Calculated properties

Crystal & Symmetry & Case & expt. & Theory & Result \\
\hline
tolbachite (CuCl2) & - & - & - & HSEsol & computed smallest direct gap 2.90 eV \\
orthorhombic Sr2Bi2O5 & Pnma & - & - & B3LYP & formation energy per atom -2.10 eV per atom \\
powellite (CaMoO4) & - & r²SCAN-relaxed geometry & band gap = 4.76 eV (single crystal, optical absorption edge) & CAM-B3LYP & computed smallest direct gap 8.09 eV \\
rutile SnO2 & P42/mnm & - & electronic permittivity = 4.1 (approximate value) & RPBE & high-frequency dielectric constant ε∞ 4.96 \\
orthorhombic CdSb & Pbca & - & - & r2SCAN+rVV10 & effective isotropic shear modulus μ 21.9 GPa; aggregate Young's modulus 57.2 GPa; effective isotropic Poisson ratio 0.307; c11 73.7 GPa; c12 37.2 GPa; c13 32.3 GPa \\
zincblende InAs & F-43m & - & formation enthalpy = -57.7 kJ/mol (ZnS type, 298 K) & r2SCANh & formation energy per atom -0.42 eV per atom \\
orthorhombic NaIn(TeO3)2 & Pbca & - & - & HSE06+D3 & formation energy per atom -1.37 eV per atom \\
B1 CaSe & - & - & bulk modulus = 52 GPa (298 K, isothermal) & BLYP & B0 44 GPa \\